Q: What does r2SCAN give for MnP-type NiSi in Pnma (+2% (100) biaxial strain)?
A: The V/N is 12.2 Å3/atom.
As measured, unstrained NiSi (Pnma) has a volume of 12.10 Å³/atom (diffraction).

Task: estimate the CAM-B3LYP result for Au1 Br1 Rb2 in Cmcm (with the lattice vectors of Rb2AuCl).
Answer: calculated band-gap energy 3.49 eV

Q: What does r2SCAN+SOC give for La1 Si1 Zn3 in Fmm2?
A: The density of states within about 0.4 eV of the Fermi energy is 0.272 states/eV per atom.

Task: estimate the PBEsol result for AlBPSb in P3m1.
Answer: calculated minimum direct energy gap 1.138 eV

Task: estimate the r2SCAN result for TaAl3 in Pm-3m.
Answer: formation energy -0.19 eV per atom
In the lab, TaAl3 (I4/mmm) shows a formation enthalpy of -95.3 kJ/mol (298 K, Knudsen effusion mass spectrometry).

Q: What does r2SCAN+SOC give for Au1 Ca1 Si1 Zn2 in I4mm?
A: The formation energy is -0.50 eV per atom.

Task: estimate the r2SCAN result for Ga1 K1 Se2 in I4/mcm.
Answer: V/N 26.4 Å3/atom

Task: estimate the PBEsol result for Ir1 O2 in P42/mnm (under uniaxial strain of -2% in the [110] direction).
Answer: total EPC strength λ 0.153 and average distance an electron travels between collisions at 300 K 17.08 nm

Task: estimate the r2SCAN result for Cd1 S2 Sn1 in R-3m.
Answer: formation energy -0.56 eV per atom

Task: estimate the rSCAN result for ordered In0.75Ga0.25Sb in Pm.
Answer: calculated band-gap energy 0.00 eV

Q: What does PBEsol give for Nb2VAu2 in Fmmm (remark: doubtful: it relaxed to a cell whose proportions differ from the given one's by over 8%)?
A: The V/N is 16.4 Å3/atom.

Q: What does PBEsol give for La1 P1 Se1 Y1 in R3m?
A: The ρ(300 K) is 17.7 uOhm cm.

Q: What does PBEsol give for Cu6 Ta1 V1 Zn4 in I4/mmm (15 GPa)?
A: The V/N is 11.7 Å3/atom.

Q: What does HSE06 give for H6 Li1 Na2 Rh1 in P-3m1 (+0.8% (0001) biaxial strain)?
A: The calculated minimum direct energy gap is 4.278 eV, the energy difference ΔE with respect to the unstrained lattice is 0.272 meV atom⁻¹ and the average in-plane stress (σxx + σyy)/2 (tensile > 0) is 0.468 GPa.

Task: estimate the r2SCAN result for BeZn4SSe4 in R3m.
Answer: V/N 21.0 Å3/atom

Q: What does SevenNet-0 (machine-learned potential) give for Ag1 Au1 K6 O2 in P-6m2?
A: The formation energy is -0.68 eV per atom.

Task: estimate the r2SCAN result for Co1 In2 O8 Rh1 in P-1.
Answer: crystallographic density Dx 6.465 g/cm3, avg. NN distance rNN 1.909 angstrom, unit cell dimension a 4.736 angstrom, unit-cell parameter b 5.379 angstrom, unit-cell parameter c 5.530 angstrom and avg. distance from Rh to its 6 NNs 1.947 angstrom

Task: estimate the HSE06 result for Co1 Si1 in Pnma (under uniaxial strain of -0.5% in the [010] direction) (remark: without LO-TO splitting).
Answer: highest-frequency Γ mode without LO–TO splitting 470 cm⁻¹
In the lab, unstrained Co1 Si1 (B20 cubic, P213) shows a highest zone-centre phonon of 423.4 cm⁻¹ (single crystal, 40 K, inelastic neutron scattering).

Task: estimate the TM result for zinc-blende HgTe (under uniaxial strain of -0.5% in the [110] direction).
Answer: calculated band-gap energy 0.00 eV
Experimentally, unstrained HgTe (F-43m) has a band gap of 0 eV (a semimetal, at an unstated temperature).

Task: estimate the HSE06 result for S1 Te2 Zn3 in P3m1.
Answer: calculated minimum direct energy gap 1.367 eV

Task: estimate the SevenNet-l3i5 (machine-learned potential) result for ordered La2Sc2Se0.5S0.5 in C2/m (with the lattice vectors of La4Al4SeS).
Answer: frequency of the lowest Γ-point optical mode (negative values denote imaginary frequencies) -35.85 cm⁻¹

Q: What does rev-vdW-DF2 give for Br1 P1 Se1 in R3m?
A: The crystallographic density Dx is 4.367 g/cm3, the avg. NN distance rNN is 2.601 angstrom, the unit cell dimension a is 3.651 angstrom, the unit-cell parameter c is 18.76 angstrom and the avg. NN distance at the P site (6 neighbors) is 2.640 angstrom.

Task: estimate the rigid-ion Morse (force field) result for O4 Sc2 Zn1 in R3m.
Answer: elastic constant C44 70.52 GPa, Voigt-Reuss-Hill Poisson ratio ν_VRH 0.351, longitudinal wave velocity of the polycrystalline aggregate 7.577 km/s, shear sound speed (polycrystalline) 3.626 km/s and elastic Debye temperature θD 524.5 K

Task: estimate the r2SCAN result for Cd1 Ir2 Sn2 in P-3m1 (+2% (0001) biaxial strain).
Answer: density of states within about 0.2 eV of the Fermi energy 0.442 states/eV per atom and average in-plane stress (σxx + σyy)/2 (tensile > 0) 3.733 GPa

Q: What does PBEsol give for MgCd2Zn2Se5 in R3m (remark: without LO-TO splitting)?
A: The highest-frequency Γ mode without LO–TO splitting is 309 cm⁻¹.

Q: What does r2SCAN give for Au2 Cr1 O2 in P-3m1 (+1% (0001) biaxial strain) (remark: without LO-TO splitting)?
A: The highest-frequency Γ mode without LO–TO splitting is 571 cm⁻¹.

Task: estimate the vdW-DF3-opt2 result for I1 K1 O6 Sr2 in R-3 (-1.5% (11-20) biaxial strain).
Answer: calculated band-gap energy 2.85 eV

Q: What does r2SCAN give for NbSi in Pnma?
A: The crystallographic density Dx is 6.538 g/cm3, the avg. NN distance rNN is 2.509 angstrom, the unit cell dimension a is 6.511 angstrom, the unit-cell parameter b is 3.759 angstrom, the unit-cell parameter c is 5.022 angstrom and the avg. NN distance at the Nb site (7 neighbors) is 2.651 angstrom.

Q: What does AM05 give for Al1 Na1 Se4 Sn1 in I-4?
A: The formation energy is -0.71 eV per atom.

Q: What does r2SCAN+D3(BJ) give for F8 Na6 Sr1 in R-3?
A: The direction-averaged optical dielectric constant is 1.871, the direction-averaged n(0) is 1.368 and the signed birefringence (nε − nω) is 0.008.

Q: What does LDA give for Mo3 Si2 V3 in R32?
A: The density of states within about 0.2 eV of the Fermi energy is 0.406 states/eV per atom.

Task: estimate the LDA result for MgCu2Sn2 in C2/m.
Answer: density of states within about 0.2 eV of the Fermi energy 0.298 states/eV per atom